First-principles data

| compound | system | method | remark | maximum zone-center phonon frequency (no LO-TO splitting) [cm⁻¹] | experiment |
|---|---|---|---|---|---|
| zinc-blende cadmium telluride | biaxially strained by +1% in the (110) plane, cell otherwise fixed | PET-OMAD-S (machine-learned potential) | without LO-TO splitting | 139 | unstrained CdTe (F-43m): highest zone-centre phonon = 141 cm⁻¹ (Raman scattering) |